First-principles data

When Y2O3 (Pbcn) is calculated with r²SCAN, the volume is 14.1 Å³ per atom. Experimentally, Y2O3 (Ia-3) has a volume of 14.81 Å³/atom (diffraction).
When ZrVF6 (R-3) is calculated with r2SCAN+rVV10, the volume is 14.1 Å³ per atom. In the lab, ZrVF6 (Fm-3m) shows a volume of 16.74 Å³/atom (diffraction).
We ran r²SCAN on Pt2Sb (I4/mcm) and found that its volume is 18.9 Å³ per atom.
We ran r²SCAN on LiNi2ZnB2 (P6222) and found that its volume is 10.0 Å³ per atom.
We ran r²SCAN on Ho4In2O9 (C2/m) and found that its volume is 13.1 Å³ per atom.
When full-Heusler Ru2TiAl is calculated with PBE, the volume is 14.1 Å³ per atom.
We ran PBE on CaSnGeF6 (Cc) and found that its volume is 27.4 Å³ per atom.
When Li2ScTl (F-43m) is calculated with r²SCAN, the volume is 19.5 Å³ per atom.
We ran r²SCAN on YCuTe2 (P-3m1) and found that its volume is 28.2 Å³ per atom.
We ran PBE on BaF (Fm-3m) and found that its volume is 23.8 Å³ per atom.
When KMn3O6 (Cmcm) is calculated with PBE, the volume is 13.8 Å³ per atom.
When MgMn2Ni3Ge3 (Pnma) is calculated with r²SCAN, the volume is 14.1 Å³ per atom.
We ran r2SCAN+rVV10 on CaPt(BO3)2 (R-3) and found that its volume is 10.5 Å³ per atom.
When chalcopyrite CaGeN2 is calculated with r2SCAN+rVV10, the volume is 13.0 Å³ per atom.
We ran r2SCAN+rVV10 on LiFeCl4 (P-42c) and found that its volume is 24.9 Å³ per atom.
We ran r²SCAN on NaMn2ScO6 (Pmc21) and found that its volume is 9.6 Å³ per atom.
We ran PBE on LiSiBO4 (I-4) and found that its volume is 9.7 Å³ per atom. When it is measured, the volume is 9.29 Å³/atom (diffraction).
We ran r²SCAN on TiNi2Zn (Fm-3m) and found that its volume is 12.3 Å³ per atom.
When SrNi12B6 (R-3m) is calculated with PBE, the volume is 10.4 Å³ per atom. Measurements on it find a volume of 10.42 Å³/atom (diffraction).
We ran r²SCAN on Cd2ZrSnO6 (R3) and found that its volume is 12.7 Å³ per atom.
When Li3YBr6 (C2/m) is calculated with r2SCAN+rVV10, the volume is 25.5 Å³ per atom.
When CaZnSe2 (I-42d) is calculated with HSEsol, the volume is 25.1 Å³ per atom.
When CsCrCl3 (C2/c) is calculated with r2SCAN+U, the volume is 28.8 Å³ per atom. In experiments on CsCrCl3 (P63mc), the volume is 28.38 Å³/atom (diffraction).
We ran HSE06 on LuAc2ScO6 (P21/c) and found that its volume is 14.6 Å³ per atom.
We ran PBE on TlFeCl4 (Pmn21) and found that its volume is 34.9 Å³ per atom.
When Au2ThF6 (Ibam) is calculated with r2SCAN+rVV10, the volume is 18.3 Å³ per atom.
When NaMnO2 (Pmmn) is calculated with PBE, the volume is 11.2 Å³ per atom. Experimentally, NaMnO2 (Pmmn) has a volume of 10.84 Å³/atom (diffraction).
We ran r²SCAN on Na2ZrCl6 (P21/c) and found that its volume is 25.6 Å³ per atom.
When CsLiI2 (P4/nmm) is calculated with HSE06, the volume is 42.6 Å³ per atom.
When CsLi(N3)2 (P4/m) is calculated with r²SCAN, the volume is 19.1 Å³ per atom.
We ran r²SCAN on TiNbAs (I4/mmm) and found that its volume is 16.3 Å³ per atom.
We ran optB86b-vdW on BF3 (P3121) and found that its volume is 13.4 Å³ per atom. Experiment gives BF3 (P-1) a volume of 14.54 Å³/atom (diffraction).